Hf2TiC3 (P-3m1, trigonal) by the Boltzmann equation for a metal (on r2SCAN's electron-phonon coupling, with PBEsol's spin-orbit correction) => mean free path of electrons at 300 K in r2SCAN, with any correction for spin-orbit coupling 21.2 nm, phonon-limited resistivity at 300 K 15.27 μΩ cm, resistivity at 300 K of a square wire 8 nm wide in r2SCAN, with any correction for spin-orbit coupling 51.2 μΩ cm, Drude lifetime of the electrons at 300 K in r2SCAN, with any correction for spin-orbit coupling 25.7 fs, ratio of the highest to the lowest resistivity by direction in r2SCAN, with any correction for spin-orbit coupling 1.03, phonon-limited resistivity at 300 K along the best direction in r2SCAN, with any correction for spin-orbit coupling 14.93 μΩ cm
C49 TiSi2 (Cmcm) by DFT (r2SCAN) => bulk modulus 135 GPa; vs experiment: TiSi2 (Fddd): bulk modulus 148.9 GPa (single crystal, Hill average of Nakamura's measured elastic constants)
PbAu3O6 (R-3, rhombohedral) by DFT (r2SCAN) => density 10.64 g/cm³, energy above competing phases 139 meV/atom, cohesive energy 3.33 eV/atom
AgV2O6 (P-1, triclinic) by Boltzmann equation in r2SCAN+U (remark: without scattering by spins) => ratio of the best direction's lattice thermal conductivity to the worst's at 300 K by the Boltzmann equation in r2SCAN+U 2.08, lattice thermal conductivity in r2SCAN+U at 300 K in the worst direction 3.57 W/(m K), mean lattice thermal conductivity at 300 K by the Boltzmann equation in r2SCAN+U 5.66 W/(m K)
BeZnSn2As4 (I-42m, tetragonal) by r2SCAN+rVV10 => formation energy -0.25 eV per atom
Hg2Mo2O7 (P-1, triclinic) by DFT (r2SCAN) => density 7.05 g/cm³, energy above competing phases -7 meV/atom, cohesive energy 4.55 eV/atom
MoSi2-type Ti2Zn (I4/mmm, tetragonal) by DFT (r2SCAN) => phonon-limited resistivity at 300 K along the best direction in r2SCAN 41.56 μΩ cm
TmFeH4 (Cmcm, orthorhombic) by DFT (r2SCAN) (remark: 4f moments left out) => largest atomic moment 0.83 μB, magnetisation 0.25 T, size of the spin polarisation at Fermi level 100 %, lead of parallel spins over the best other order 9 meV per magnetic atom
ordered CdTe0.75Se0.25 (Pmm2, orthorhombic) by HSEsol => volume 32.4 Å³ per atom
In3Te2 (R-3m) by r2SCAN, from the Fermi surface => mean plasma frequency 3.57 eV
AgCdInSe3 (Cm) by hybrid DFT (HSE06) => complexity factor of the holes in HSE06 3.4, hole mass in HSE06, in the lightest direction 0.21 mₑ, hole mass in HSE06, in the heaviest direction 43.49 mₑ, least vertical distance from the holes' band to the next, near its edge, in HSE06 0.26 eV, assured complexity factor of the holes in HSE06 2.9, assured density-of-states mass of the holes in HSE06 0.95 mₑ
Ga7BN8 (Cm, monoclinic) by hybrid DFT (HSE06) => calculated band gap 3.40 eV
Mg2In2Se5 (P-3m1, trigonal), wavelength: 670, thickness: 2000, diameter: 20, bias: 3, gap: HSE06, bands: semilocal, shift: 0.38 by a photodiode's simulation (drift-diffusion from r2SCAN+rVV10 and HSE06, with an input set by hand) (remark: with an input set by hand) => photodiode bandwidth 0.99 GHz, quantum efficiency at 670 nm 68 %, bandwidth-efficiency product 0.67 GHz, saturation current density 225.0 A/cm²
Ca3Zn (Cmcm), (021) surface by DFT (r2SCAN) => work function 2.68 eV
NiAs-type MnSb (P63/mmc) by r2SCAN+DMFT at 600 K with a fixed double counting, paramagnetic, with an assumed rate for phonons => paramagnet's resistivity at 600 K by DMFT 191 μΩ cm, paramagnet's Seebeck coefficient at 600 K by DMFT -6 μV/K
Y2N (R-3m, rhombohedral) by rev-vdW-DF2 => volume 20.6 Å³ per atom